Formula & Space group & Functional & Result & lab value \\
\hline
chromium monoboride (CrB) & #63 & vdW-DF2 & length of lattice vector a 2.978 Å; length of lattice vector b 7.945 Å; cell parameter along the c axis 2.940 Å & a = 2.969, b = 7.858, c = 2.932 Å (diffraction, on the paper's own axes) \\
delta-molybdenum mononitride & #186 & revPBE+D3 & length of lattice vector a 5.664 Å; cell parameter along the c axis 5.630 Å & a = 5.737, c = 5.619 Å (diffraction) \\
Rh2O3 & R-3c & revTPSS & length of lattice vector a 5.141 Å; cell parameter along the c axis 13.930 Å & a = 5.108, c = 13.81 Å (powder) \\
B2 caesium bromide & - & MS2 & length of lattice vector a 4.321 Å & a = 4.29 Å (CsCl type (B2), 298 K) \\
alpha-tungsten monoboride & #141 & rVV10 & length of lattice vector a 3.156 Å; cell parameter along the c axis 17.079 Å & a = 3.115, c = 16.93 Å (α, MoB type) \\
oldhamite (calcium monosulfide) & - & LDA & length of lattice vector a 5.564 Å & a = 5.69 Å (cubic) \\
wurtzite magnesium telluride & - & OFR2 & length of lattice vector a 4.544 Å; cell parameter along the c axis 7.369 Å & a = 4.53, c = 7.35 Å (wurtzite) \\
C14 HfMn2 & P63/mmc & LDA & length of lattice vector a 4.777 Å; cell parameter along the c axis 7.959 Å & a = 4.995, c = 8.213 Å (diffraction) \\
Fe$_{2}$Ge$_{3}$ & #116 & HSE06+D3 & length of lattice vector a 5.594 Å; cell parameter along the c axis 8.937 Å & a = 5.585, c = 8.94 Å \\
monoclinic Ga2S3 & Cc & r²SCAN+D4 & length of lattice vector a 11.141 Å; length of lattice vector b 6.404 Å; cell parameter along the c axis 7.026 Å; β 121.06 ° & a = 11.127, b = 6.412, c = 7.038 Å (monoclinic alpha'-Ga2S3, 300 K, powder XRD, on the paper's own axes) \\
cobalt diphosphide (CoP$_{2}$) & #14 & revPBE+D3 & length of lattice vector a 5.440 Å; length of lattice vector b 5.458 Å; cell parameter along the c axis 5.522 Å; β 114.92 ° & a = 5.55, b = 5.54, c = 5.61 Å (powder, on the paper's own axes) \\
Pt2Si & I4/mmm & r²SCAN+rVV10 & length of lattice vector a 3.936 Å; cell parameter along the c axis 5.928 Å & a = 3.933, c = 5.91 Å \\